DFT results

r2SCAN gives ilmenite-type MnTiO3 an a-axis length of 5.123 Å, a cell parameter along the c axis of 14.23 Å, a ρ of 4.646 g cm⁻³, a mean nearest-neighbor separation of 1.927 Å, a minimum distance from O to its nearest neighbors of 1.886 Å and a largest O–ligand distance in the first coordination shell of 2.244 Å. In experiments on it, a = 5.155, c = 14.18 Å (pyrophanite, ilmenite type, 298 K, X-ray diffraction) and the density is 4.55 g/cm³ (hexagonal, 298 K).
PBEsol gives a sheet of BiSbSe2Te an a-axis length of 4.130 Å, a cell length b of 7.164 Å, a mean nearest-neighbor separation of 2.862 Å and an out-of-plane distance between the outermost atoms of 7.215 Å.
PBE+D3(BJ) predicts that WMo3S8 [Pmm2] (-1.5% biaxial strain in the (010) plane) has an a-axis length of 3.103 Å, a cell length b of 12.15 Å, a cell parameter along the c axis of 5.374 Å, a ρ of 5.970 g cm⁻³, a mean nearest-neighbor separation of 2.391 Å and a minimum distance from W to its nearest neighbors of 2.391 Å.
PBEsol predicts that SnGe2O6 [C2] has an a-axis length of 9.122 Å, a cell length b of 4.941 Å, a cell parameter along the c axis of 5.874 Å, a ρ of 4.516 g cm⁻³, a mean nearest-neighbor separation of 1.775 Å and a lattice angle β of the conventional cell of 90.17 degrees.
PBE gives L10 NiFe [P4/mmm] an a-axis length of 2.511 Å, a cell parameter along the c axis of 3.583 Å, a ρ of 8.418 g cm⁻³ and a mean nearest-neighbor separation of 2.511 Å. When it is measured, a = 2.533, c = 3.582 Å (tetrataenite, X-ray diffraction). When NiFe (tetrataenite, P4/mmm) is measured, the density is 8.28 g/cm³.
PBEsol gives MgCuP [Pnma] (+2% biaxial strain in the (100) plane) an a-axis length of 6.390 Å, a cell length b of 3.891 Å, a cell parameter along the c axis of 7.185 Å, a ρ of 4.418 g cm⁻³, a mean nearest-neighbor separation of 2.476 Å and a minimum distance from P to its nearest neighbors of 2.412 Å. Measurements on MgCuP (Pnma) find a = 6.538, b = 3.839, c = 7.175 Å (powder XRD, on the paper's own axes).
r2SCAN gives LiBiTeO6 [Imma] (+1% biaxial strain in the (001) plane) an a-axis length of 7.353 Å, a cell length b of 7.414 Å, a cell parameter along the c axis of 10.31 Å, a ρ of 5.195 g cm⁻³, a mean nearest-neighbor separation of 2.012 Å and a minimum distance from O to its nearest neighbors of 1.912 Å.
PBE predicts that Ta5NbN6 [Cm] (-1% uniaxial strain along [010]) has an a-axis length of 10.49 Å, a cell length b of 5.788 Å, a cell parameter along the c axis of 5.245 Å, a ρ of 13.03 g cm⁻³, a mean nearest-neighbor separation of 2.091 Å and a minimum distance from N to its nearest neighbors of 2.052 Å.
PBEsol gives RbAlO2 [Fd-3m] (+1.6% biaxial strain in the (111) plane) an a-axis length of 8.142 Å, a ρ of 3.556 g cm⁻³, a mean nearest-neighbor separation of 2.151 Å, a minimum distance from Al to its nearest neighbors of 1.747 Å, a largest Al–ligand distance in the first coordination shell of 1.768 Å and a lattice strain Δd/d_0 of the (111) planes of -0.733 %. In experiments on unstrained RbAlO2 (Fd-3m), a = 7.91 Å (diffraction).
PBEsol gives B3P2As [P3m1] an a-axis length of 3.258 Å, a cell parameter along the c axis of 7.983 Å, a ρ of 3.831 g cm⁻³ and a mean nearest-neighbor separation of 1.968 Å.
PBE predicts that Cd2SnMgO4 [P4mm] (at 10 GPa) has an a-axis length of 3.895 Å, a cell parameter along the c axis of 6.861 Å, a ρ of 6.889 g cm⁻³, a mean nearest-neighbor separation of 2.110 Å, a minimum distance from Cd to its nearest neighbors of 2.300 Å and a largest Cd–ligand distance in the first coordination shell of 2.300 Å.
PBE gives Co4Al3Si [R3] (+0.8% biaxial strain in the (0001) plane) an a-axis length of 6.557 Å, a cell parameter along the c axis of 7.743 Å, a ρ of 5.958 g cm⁻³, a mean nearest-neighbor separation of 2.348 Å, a minimum distance from Al to its nearest neighbors of 2.397 Å and a largest Al–ligand distance in the first coordination shell of 2.868 Å.
rVV10 predicts that Sn4C9Si3 [P3m1] (at 8 GPa) has an a-axis length of 2.935 Å, a cell parameter along the c axis of 26.42 Å, a ρ of 5.622 g cm⁻³, a mean nearest-neighbor separation of 1.860 Å, a minimum distance from C to its nearest neighbors of 1.537 Å and a largest C–ligand distance in the first coordination shell of 2.188 Å.
PBE+U gives CaV2F10 [C2] an a-axis length of 9.092 Å, a cell length b of 6.639 Å, a cell parameter along the c axis of 7.701 Å and a lattice angle β of the conventional cell of 115.6 degrees.
PBEsol gives D019 V3Sn [P63/mmc] an a-axis length of 5.578 Å, a cell parameter along the c axis of 4.468 Å, a ρ of 7.490 g cm⁻³ and a mean nearest-neighbor separation of 2.578 Å. Experimentally, it has a = 5.694, c = 4.555 Å (diffraction).
PBE+D3(BJ) predicts that WMo2ReS8 [Pmm2] (+0.75% uniaxial strain along [001]) has an a-axis length of 3.132 Å, a cell length b of 12.06 Å, a cell parameter along the c axis of 5.497 Å, a ρ of 6.548 g cm⁻³, a mean nearest-neighbor separation of 2.395 Å and a minimum distance from S to its nearest neighbors of 2.373 Å.
PBE gives TiMn2 Laves phase (-1.2% biaxial strain in the (0001) plane) an a-axis length of 4.680 Å, a cell parameter along the c axis of 7.920 Å, a ρ of 6.975 g cm⁻³, a mean nearest-neighbor separation of 2.452 Å, a minimum distance from Mn to its nearest neighbors of 2.265 Å and a largest Mn–ligand distance in the first coordination shell of 2.422 Å. Experiment gives unstrained TiMn2 (C14, P63/mmc) a = 4.825, c = 7.917 Å.
PBEsol predicts that LaY3O6 [R3] has an a-axis length of 5.858 Å, a cell parameter along the c axis of 15.02 Å, a ρ of 5.599 g cm⁻³, a mean nearest-neighbor separation of 2.238 Å, a minimum distance from Y to its nearest neighbors of 2.218 Å and a largest Y–ligand distance in the first coordination shell of 2.333 Å.
rev-vdW-DF2 predicts that Sn2MgO3 [P4/nmm] has an a-axis length of 3.916 Å, a cell parameter along the c axis of 13.79 Å, a ρ of 4.864 g cm⁻³ and a mean nearest-neighbor separation of 2.165 Å.
PBE+U predicts that Ba2Mn2NiF10 [C2/m] has an a-axis length of 19.18 Å, a cell length b of 6.298 Å, a cell parameter along the c axis of 7.857 Å and a lattice angle β of the conventional cell of 111.6 degrees.
PBE gives Ca2FeMoBi4 [P-4m2] (at 1.5 GPa) an a-axis length of 4.394 Å, a cell parameter along the c axis of 10.69 Å, a ρ of 8.594 g cm⁻³, a mean nearest-neighbor separation of 2.993 Å, a minimum distance from Mo to its nearest neighbors of 2.802 Å and a largest Mo–ligand distance in the first coordination shell of 3.107 Å.
PBEsol predicts that Cd5SeTe4 [I4/mmm] has an a-axis length of 4.192 Å, a cell parameter along the c axis of 29.78 Å, a ρ of 7.307 g cm⁻³, a mean nearest-neighbor separation of 2.902 Å, a minimum distance from Cd to its nearest neighbors of 2.798 Å and a largest Cd–ligand distance in the first coordination shell of 3.097 Å.
PBEsol predicts that Cs2Sn2Cl3I3 [P-4m2] has an a-axis length of 5.872 Å, a cell parameter along the c axis of 11.69 Å, a ρ of 4.080 g cm⁻³ and a mean nearest-neighbor separation of 3.110 Å.
PBEsol gives La3FeAl2O9 [P4/mmm] (+1% biaxial strain in the (110) plane) an a-axis length of 3.780 Å, a cell parameter along the c axis of 11.50 Å, a ρ of 6.777 g cm⁻³, a mean nearest-neighbor separation of 2.045 Å, a minimum distance from Al to its nearest neighbors of 1.890 Å and a largest Al–ligand distance in the first coordination shell of 1.905 Å.